Simulation summary

* MgS2Br4 (space group P21212): r2SCAN+rVV10 volume 30.8 Å³/atom
* Cs4Rb10Si4Te3F24 (space group R-3m), (0001) surface: r²SCAN (remark: about 0.4 eV more on a face of like energy) semilocal ionisation energy 2.77 eV, semilocal electron affinity 0.23 eV
* neodymium sesquioxide (space group #148): r²SCAN bulk modulus 131 GPa; vs experiment: Nd2O3 (P-3m1): bulk modulus = 142 GPa (XRD under pressure)
* SrSmTl2 (space group #123): BEEF-vdW (remark: 4f moments left out) net moment 0.00 μB/atom